First-principles data

formula & symmetry & method & result & experiment \\
\hline
Al4 Au3 Cu7 & No. 12 & r²SCAN & density of states at the Fermi level with spin-orbit coupling 0.29 per eV per atom & - \\
Ge1 La4 P2 S1 & No. 10 & r2SCAN+rVV10 & E_f -1.8 eV/atom & - \\
CeAuAl3 & I4mm & r²SCAN & largest sphere-integrated spin magnetic moment 0.95 Bohr magnetons & ordered moment = 1.05 μB (for Ce, at 0.3 K, by neutron diffraction, on a powder) \\
Co1 F7 Y1 & No. 14 & HSE & theoretical smallest direct band-gap energy Eg,dir 3.55 eV & - \\
SrCo(CO3)2 & P-1 & r2SCAN+U & elastic constant C44 32.0 GPa; elastic constant C55 31.5 GPa; elastic constant C66 51.3 GPa; elastic constant C14 -19.2 GPa; elastic constant C15 14.3 GPa; elastic constant C16 1.5 GPa & - \\
Ge2 La5 Ru3 & No. 199 & r²SCAN & imaginary part of the interband dielectric function at 0.5 eV 55; imaginary part of the interband dielectric function at 0.75 eV 34; imaginary part of the interband dielectric function at 1 eV 32; imaginary part of the interband dielectric function at 1.25 eV 29; imaginary part of the interband dielectric function at 1.5 eV 26; imaginary part of the interband dielectric function at 2 eV 27 & - \\
C24H20Mn3N10O10 & No. 2 & r2SCAN+rVV10 & elastic constant C45 5.9 GPa; elastic constant C46 -2.0 GPa; elastic constant C56 -1.8 GPa & - \\
C9H13ClN2O2 & No. 2 & HSE & theoretical band gap Eg 2.6 eV & - \\
Sc2SiSb & Cmcm & r²SCAN & volume-specific absorption cross-section σ_abs/V of a small sphere in H₂O (400–700 nm) 14 μm²/μm³; volume-specific absorption cross-section σ_abs/V of a small sphere in H₂O (700–1350 nm) 6.0 μm²/μm³ & - \\
In3 Ru1 Sc4 & No. 123 & r²SCAN & net spin moment 0.0 μB/atom & - \\
Ge1 O4 Sb1 Tl1 & No. 11 & HSE & theoretical smallest direct band-gap energy Eg,dir 4.01 eV; theoretical Eg (with SOC) 3.70 eV; theoretical Eg^dir (with SOC) 3.90 eV & - \\
Fe1 O2 Sb1 & No. 166 & r2SCAN+U & mean Bader atomic volume of iron 8.4 Å³; mean Bader atomic volume of antimony 21.2 Å³; mean Bader atomic volume of oxygen 12.7 Å³ & - \\